{"formula": "Au2 Ge1 Sb1", "sg": "Pmmn", "case": "197Au nuclear gamma resonance (NGR) spectrum", "xc": "r2SCAN meta-GGA", "quadrupole splitting (Au) [mm/s]": -0.87, "field gradient Vzz (Au) [×10²¹ V/m²]": -7.89, "field gradient's asymmetry (Au)": 0.49}
{"formula": "As2 Co1 La1 Ni1", "sg": "I-4m2", "xc": "r2SCAN meta-GGA", "energy above hull [meV/atom]": 43}
{"formula": "Mg2 Mn1 O3", "sg": "Immm", "xc": "r2SCAN + spin-orbit coupling", "orbital moments (spins along c, Mn) [μB]": 0.003, "orbital moments (spins along [0.05 1 0], Mn) [μB]": 0.002}
{"formula": "Au1 Cu1 Hf1", "sg": "I4mm", "xc": "r2SCAN meta-GGA", "Curie temperature [K]": 74}
{"formula": "BiMn3(BO3)4", "sg": "C2", "xc": "r2SCAN+U", "rms displacement along one axis at 0 K (Bi) [Å]": 0.032, "rms displacement along one axis at 0 K (Mn) [Å]": 0.038, "rms displacement along one axis at 0 K (B) [Å]": 0.052, "rms displacement along one axis at 0 K (O) [Å]": 0.057}
{"formula": "Cl2 O1 Y2", "sg": "C2/m", "xc": "r2SCAN+rVV10", "site moments (O) [μB]": 0.03}
{"formula": "BiCuOSe", "sg": "P4/nmm", "case": "on the r2SCAN structure", "xc": "G0W0@HSE06", "computed band gap [eV]": 1.28, "expt.": "band gap = 0.8 eV (tetragonal ZrCuSiAs type, powder, 300 K, UV-Vis diffuse reflectance)"}
{"formula": "B6 Ir1 Y2", "sg": "Pbam", "xc": "r2SCAN meta-GGA", "field gradient Vzz (Ir) [×10²¹ V/m²]": -8.15, "field gradient's asymmetry (Ir)": 0.15, "quadrupole coupling size (Ir) [MHz]": 161, "highest NQR line (Ir) [MHz]": 80.8}
{"formula": "CuC₃NH₄I", "sg": "P-1", "case": "substitutional P impurity at the N site (PN), in equilibrium with the phases into which the crystal would decompose", "xc": "r2SCAN+rVV10 with HSE06 band edges", "formation energy with Fermi level in mid gap [eV]": 0.05}
{"formula": "Cu1 P10", "sg": "P-1", "case": "electron transport", "xc": "HSE06 + spin-orbit coupling", "Seebeck coefficient at 600 K (doping 1e+21 per cm³) [μV/K]": -69}
{"formula": "Cr₂N (dichromium nitride)", "sg": "I4₁/amd", "xc": "r2SCAN + spin-orbit coupling", "magnetic anisotropy constant [MJ/m³]": -0.26, "magnetic anisotropy energy [meV per magnetic atom]": -0.028}
{"formula": "Au3 Cu1 In3 Pd2", "sg": "P-62m", "xc": "r2SCAN meta-GGA", "field gradient Vzz (Au) [×10²¹ V/m²]": 3.77, "field gradient's asymmetry (Au)": 0.03}
{"formula": "C4 Mg3 O12 Sr1", "sg": "R32", "case": "at 600 K", "xc": "r2SCAN meta-GGA", "lattice thermal conductivity (a) [W/(m K)]": 2.3, "lattice thermal conductivity (b) [W/(m K)]": 2.3, "lattice thermal conductivity (c) [W/(m K)]": 2.0}
{"formula": "a-In₁₆Te₈₄", "xc": "r2SCAN with HSE06's shift", "computed Tauc gap [eV]": 0.785}
{"formula": "a-Zn₀.₂Sn₀.₂O₀.₆", "case": "Co interstitial defect (Coᵢ)", "xc": "HSE06 hybrid DFT", "remark": "this method failed its lab check; a learned potential made the glass; only 2 of 6 sites gave a value", "standard deviation over sites of the transition level above valence band (+2/0) [eV]": 0.05}
{"formula": "Ag1 Pt1 Sr4", "sg": "C2/c", "xc": "r2SCAN meta-GGA", "field gradient Vzz (Pt) [×10²¹ V/m²]": 7.18, "field gradient's asymmetry (Pt)": 0.26}